Simulation summary

LuNi2Si2 (space group I4/mmm); PBEsol; density of states within about 0.2 eV of the Fermi level: 0.599 states/eV per atom
V2GeO (space group Cmmm), at 8 GPa; PBEsol; longest distance from Ge to its first shell of neighbours: 2.581 Å; change in volume: -5.032 %
lead(II) zirconate (space group P4mm); PBEsol; lattice constant a: 4.105 Å; lattice constant c: 4.251 Å; density: 8.029 g/cm³; mean distance to the nearest neighbour: 2.125 Å; shortest distance from Zr to its first shell of neighbours: 1.962 Å; longest distance from Zr to its first shell of neighbours: 2.289 Å [experimental value: PbZrO3 (Pbam): density = 8.3 g/cm³]
W6IrPt (space group P4/mmm); PBEsol; density of states within about 0.2 eV of the Fermi level: 0.841 states/eV per atom
KNaTa2S6 (space group P4/mmm), under 2 GPa pressure; PET-OMat-S (machine-learned potential); volume: 22 Å³/atom
L12 Ni3Pt; PBE; density of states within about 0.2 eV of the Fermi level: 1.635 states/eV per atom; mean Fermi velocity: 2.508 10⁵ m/s; spin polarisation near the Fermi level: -67.39 %; shear modulus (Hill average): 90.83 GPa; Young's modulus (Hill average): 237.3 GPa; elastic constant C11: 282.4 GPa
rutile niobium(IV) oxide; PBEsol; volume: 12 Å³/atom [experimental value: NbO2 (I41/a): volume = 11.72 Å³/atom (diffraction)]
Zr2CO (space group Fd-3m); RPBE; density of states within about 0.4 eV of the Fermi level: 0.286 states/eV per atom
TiVO4 (space group P21/m), -4.5% biaxial strain in the (100) plane, other dimensions held; PBE; electron effective mass: 1.50 m_e
eskolaite (chromium sesquioxide); SCAN; largest spin moment on one atom: 2.721 μB [experimental value: ordered moment = 2.8 μB (for Cr, 4.2 K)]
MoReS2Se2 (space group P-6m2); rev-vdW-DF2; density: 7.476 g/cm³; mean distance to the nearest neighbour: 2.480 Å; lattice constant a: 3.176 Å; lattice constant c: 12.82 Å; mean distance from the Mo site to its 6 nearest neighbours: 2.414 Å
Pt4Zn3Ga3 (space group P2/m); PET-OMAD-S (machine-learned potential); bulk modulus: 144 GPa
InBN2 (space group P3m1); optB88-vdW; lowest optical phonon at the zone centre (negative if imaginary): 119.9 cm⁻¹
Sr2HfSnO6 (space group I4/m), -3% biaxial strain parallel to (001); PBEsol; strain normal to the (001) plane: 2.007 %
HfWSi4 (space group Amm2); PET-OMat-S (machine-learned potential); formation energy: -0.2 eV/atom
In4AsPSb2 (space group Pm), uniaxial strain ∥ [100]: +2%, transverse dimensions constant; PBE; energy relative to the unstrained cell: 2.486 meV/atom; uniaxial stress, positive in tension: 1.243 GPa
TiO2 (space group P3121); HSEsol; calculated band gap: 5.1 eV [experimental value: TiO2 (phase not stated): band gap = 3.2 eV (bulk)]
Ni7Au (space group Fm-3m); revPBE (remark: doubtful); magnetic moment: 0.5 μB/atom
YLuO3 (space group P-3m1); PBEsol; volume: 13 Å³/atom
AgCuAl2 (space group P2/m); PBE (remark: without LO-TO splitting); highest zone-center phonon: 320 cm-1
ordered GeSe0.5Te0.5, free-standing 2D crystal, biaxial in-plane strain ε = +1%; HSE06@PBE; ionization potential: 4.5 eV
CuPt-ordered InGaSb2 (space group R3m); PBE+D4 (remark: doubtful: it includes the strain energy of another functional's geometry); energy relative to the R-3m structure: -65.56 meV/atom
AuGaSeTe, free-standing 2D crystal; r2SCAN; density of states within about 0.2 eV of the Fermi level: 0.589 states/eV per atom
Sn4GeS3Te2 (space group Cm), +4.5% uniaxial strain along [010]; PBEsol; volume: 26 Å³/atom